Calculated properties

compound; symmetry; theory; volume [Å³/atom]; experimental value
AuCl3; P21/c; optB86b-vdW; 26.1; volume = 26.81 Å³/atom (diffraction)